DFT results

At the LDA level, monoclinic AuBaO2 (space group C2/m) shows a calculated minimum direct energy gap of 1.489 eV. At the DD-RSH-CAM level, trigonal ordered Sc0.5In0.5N (space group P3m1) (at 4 GPa) shows a calculated minimum direct energy gap of 2.690 eV. At the MACE-MPA-0 (machine-learned potential) level, Pd5Sn (space group R32) shows a bulk modulus of 148 GPa. At the r²SCAN level, In3Ga2P4Sb (space group R3m) (-0.8% biaxial strain in the (0001) plane) shows a perpendicular strain ε⊥ along the (0001) normal of 0.409 %. At the HSE level, TiAuB (space group P-3m1) shows a calculated band gap of 0.00 eV. At the HSE level, orthorhombic AuCsSe (space group Cmcm) shows a calculated band gap of 2.60 eV. According to r²SCAN, beta-elemental tin (space group I41/amd) ((100) plane strained biaxially by +1.6%) has a cell parameter along the c axis of 3.256 angstrom, a ρ_calc of 7.060 g/cm3, a mean NN distance of 3.044 angstrom, a d_min(Sn–first shell) of 3.044 angstrom, a maximum first-shell bond length around tin of 3.256 angstrom and a perpendicular strain ε⊥ along the (100) normal of -1.901 %. Measurements on unstrained Sn (body-centred tetragonal, I41/amd) find a = 5.832, c = 3.181 Å (298 K). Measurements on unstrained Sn (white tin, I41/amd) find a density of 7.3 g/cm³ (293 K). According to LDA, orthorhombic ordered Ta0.5Nb0.5F4 (space group Cmmm) has a G_VRH of 45.56 GPa, a Hill Young's modulus EH of 113.6 GPa, a largest normal-mode wavenumber at the simulation cell's Brillouin-zone center of 644.5 cm^-1, a mixing energy relative to NbF4 and TaF4 in the I4/mmm structure of -14.58 meV atom⁻¹ and a ν (Hill average) of 0.246. At the r²SCAN level, trigonal GaB2P3 (space group P3m1) ((0001) plane strained biaxially by -0.8%) (remark: without LO-TO splitting) shows a highest phonon wavenumber at q = 0 (without LO–TO splitting) of 769 cm^-1. At the LDA level, rhombohedral PtCoH6 (space group R-3) shows a DOS near EF (about ±0.2 eV) of 0.239 states/eV per atom, a spin polarization ratio near the Fermi energy of -18.65 % and a maximum local spin moment of 0.627 μB. According to PET-OMAD-S (machine-learned potential), Ti2AuC (space group P63/mmc) (remark: without LO-TO splitting) has a highest phonon wavenumber at q = 0 (without LO–TO splitting) of 651 cm^-1. According to r²SCAN, tetragonal Al6RhNi3Nb2 (space group I4mm) (at 10 GPa) has a DOS near EF (about ±0.4 eV) of 0.431 states/eV per atom. At the PET-OMAD-S (machine-learned potential) level, dolomite MgCaC2O6 (uniaxial strain ε = +0.5% along [0001]) shows a lattice thermal conductivity (κxx + κyy + κzz)/3 at 300 K of 5.851 W/(m K), a phonon thermal conductivity perpendicular to the c-axis at 300 K of 6.056 W/(m K), a lattice thermal conductivity κL along c at 300 K of 5.441 W/(m K) and an average κL at 300 K (isotopically pure) of 5.882 W/(m K). Experimentally, MgCaC2O6 (R-3) has a thermal conductivity of 5.1 W/(m K) (polycrystal, 308 K, measured on a machined disk). Experimentally, unstrained MgCaC2O6 (dolomite, R-3) has a thermal conductivity of 4.7 W/(m K) (single crystal, in the basal plane, 298 K) and a thermal conductivity of 4.3 W/(m K) (single crystal, along c, 298 K). According to r²SCAN, magnetite (triiron tetraoxide) (space group Fd-3m) (at 20 GPa) (remark: without LO-TO splitting) has a highest phonon wavenumber at q = 0 (without LO–TO splitting) of 716 cm^-1. Experimentally, Fe3O4 (cubic inverse spinel, Fd-3m) at ambient pressure has a highest zone-centre phonon of 668 cm⁻¹ (single crystal, Raman spectroscopy). According to LDA, Rb2PdClF2Br (space group Amm2) (remark: doubtful) has a conduction-band effective mass of 0.59 mₑ. According to HISS, trigonal TiSi5C6 (space group P3m1) has a C13 of 77.33 GPa, a C33 of 544.8 GPa, a C44 of 44.98 GPa and a ν (Hill average) of 0.291. According to r2SCAN+rVV10, orthorhombic vanadium disilicide (space group Cmcm) (using the TiSi2 cell parameters) has a DOS near EF (about ±0.2 eV) of 0.487 states/eV per atom. According to CAM-B3LYP, rhombohedral CdSrAsI (space group R-3m) ((0001) plane strained biaxially by +1%) (remark: doubtful: the k-mesh, or the interpolation on it, may be too coarse) has a calculated minimum direct energy gap of 4.263 eV. According to GGA-PBEsol, rhombohedral NiPtSi4 (space group R-3m) has a calculated band gap of 0.00 eV. At the HSE level, monoclinic Cd2Ag4Si2Se7S (space group Pm) shows a mean S NN distance of 2.140 angstrom and a mean Se NN distance of 2.286 angstrom. According to MACE-MPA-0 (machine-learned potential), orthorhombic SnLa3N (space group Imm2) has a formation energy of -0.90 eV atom⁻¹. According to GFN1-xTB (tight binding), rhombohedral Si5CGe4 (space group R3m) (uniaxial strain ε = -2% along [0001]) has a calculated band gap of 0.00 eV. At the MACE-MPA-0 (machine-learned potential) level, orthorhombic CoMo3 (space group Cmmm) shows a wavenumber of the lowest-lying optical phonon at the Brillouin zone centre (negative if imaginary) of 95.37 cm^-1. At the LDA level, Sc2Se2Te (space group Immm) shows an atomic volume of 25.0 Å3/atom. At the r²SCAN level, monoclinic Cd2CaCs2S4 (space group C2/m) (uniaxial strain ε = +2.4% along [100]) shows a wavenumber of the lowest-lying optical phonon at the Brillouin zone centre (negative if imaginary) of 40.29 cm^-1, a mean electronic dielectric constant ε∞ of 4.214 and a mean long-wavelength refractive index of 2.053. According to GGA-PBEsol, LaRhAl4Si2 (space group P4/mmm) (remark: without LO-TO splitting) has a highest phonon wavenumber at q = 0 (without LO–TO splitting) of 463 cm^-1. At the r²SCAN level, YPd2Ga (space group P63/mmc) (at 9 GPa) shows a wavenumber of the lowest-lying optical phonon at the Brillouin zone centre (negative if imaginary) of 76.35 cm^-1. At the GGA-PBEsol level, TiSiSb (space group P4/nmm) shows a wavenumber of the lowest-lying optical phonon at the Brillouin zone centre (negative if imaginary) of 122.0 cm^-1, a phonon-limited basal-plane resistivity at 300 K of 16.13 μΩ cm, a ρph(300 K) along c of 48.14 μΩ cm, an electron-phonon interaction constant lambda of 0.284 and an electron mean free path at 300 K of 8.287 nm. At the GGA-PBEsol level, tetragonal ordered In0.5Al0.5S (space group I4/mcm) shows a lattice parameter a of 7.789 angstrom, a cell parameter along the c axis of 5.828 angstrom, a ρ_calc of 3.868 g/cm3 and a mean NN distance of 2.425 angstrom. According to r²SCAN, orthorhombic Mg2BaAs2 (space group Fddd) has a calculated minimum direct energy gap of 1.226 eV. At the GGA-PBEsol level, rhombohedral ordered PbSe0.8Te0.2 (space group R3m) shows a formation energy of -0.35 eV atom⁻¹. According to r²SCAN, hexagonal BiSnCu (space group P63mc) (remark: without LO-TO splitting) has a highest phonon wavenumber at q = 0 (without LO–TO splitting) of 171 cm^-1.